r²SCAN run on Al4Zr2C5 [R-3m, No. 166] finished: incompressibility = 193 GPa
LDA run on Nb3Se4 [P63/m, No. 176] finished: incompressibility = 92 GPa
r²SCAN run on Au2InGa2 [P63/mmc] finished: incompressibility = 90 GPa
r²SCAN run on AlAsO3 [R-3, No. 148] finished: incompressibility = 43 GPa
r²SCAN run on Nb2Te4O13 [Pc] finished: incompressibility = 45 GPa
r2SCAN+rVV10 run on AlGaZnS4 [I-4, No. 82] finished: incompressibility = 54 GPa
r²SCAN run on Sr2FeN2 [P-1] finished: incompressibility = 74 GPa
r2SCAN+D4 run on CuSbS3 [R-3] finished: incompressibility = 43 GPa
r²SCAN run on Sc4SeS2 [R-3m, No. 166] finished: incompressibility = 86 GPa
r2SCAN+rVV10 run on InSb2Te4 [R-3m, No. 166] finished: incompressibility = 35 GPa
r²SCAN run on ZrLuN2 [R-3m, No. 166] finished: incompressibility = 227 GPa
r²SCAN run on rock-salt SrO finished: incompressibility = 94 GPa; vs measured: bulk modulus = 91.2 GPa